{"formula": "Cu2GeS2Te", "sg": "Imm2", "xc": "r2SCAN", "remark": "without LO-TO splitting", "top zone-centre optical mode [cm⁻¹]": 369}
{"formula": "CdPb4STe4", "sg": "R-3m", "case": "under biaxial strain of +1.6% in the (0001) plane", "xc": "LDA", "average volume per atom [Å^3/atom]": 30}
{"formula": "ClFRb", "sg": "I4/mmm", "xc": "BLYP", "average volume per atom [Å^3/atom]": 27}
{"formula": "HfP2S2Zr", "sg": "Imm2", "xc": "r²SCAN+SOC", "electronic DOS in a window of about ±0.2 eV centered on the Fermi energy [states/eV per atom]": 0.157}
{"formula": "In2MgO6Si", "sg": "R3", "xc": "r2SCAN", "remark": "without LO-TO splitting", "top zone-centre optical mode [cm⁻¹]": 714}
{"formula": "H6LaNaRu", "sg": "F-43m", "xc": "PET-OMAD-S (machine-learned potential)", "average volume per atom [Å^3/atom]": 11}
{"formula": "Sn2Ti", "sg": "I4/mmm", "xc": "HSE06", "computed electronic band gap [eV]": 0.0}
{"formula": "Nb2InC", "sg": "R3m", "xc": "PBEsol", "electronic DOS in a window of about ±0.2 eV centered on the Fermi energy [states/eV per atom]": 0.414, "average vF [10⁵ m/s]": 4.538}
{"formula": "cubic perovskite CaSnO3", "sg": "Pm-3m", "xc": "optB88-vdW", "average volume per atom [Å^3/atom]": 13, "experimental value": "volume 10.97 Å³/atom (diffraction)"}
{"formula": "Ca8SnGeP2", "sg": "I4/mmm", "case": "at 3 GPa", "xc": "r2SCAN", "ΔV/V0 [%]": -6.206}
{"formula": "B2CdO4", "sg": "Cccm", "xc": "SevenNet-l3i5 (machine-learned potential)", "E_form [eV atom⁻¹]": -1.9}
{"formula": "Al2Co2GeSi", "sg": "Imma", "xc": "rev-vdW-DF2", "net magnetization [μ_B/atom]": 0.1}
{"formula": "Al4HfN4Zr", "sg": "P2/m", "xc": "HSE06+D3(BJ)", "computed electronic band gap [eV]": 0.0}
{"formula": "MgNY3", "sg": "Pm-3m", "xc": "WC", "average volume per atom [Å^3/atom]": 23}
{"formula": "Li3Na3Po2Te", "sg": "Imm2", "case": "uniaxial strain ε = +1.5% along [001]", "xc": "PBEsol+D3(BJ)", "computed electronic band gap [eV]": 1.9}
{"formula": "Mg2Nb2Ti", "sg": "I4/mmm", "xc": "mBEEF", "computed electronic band gap [eV]": 0.0}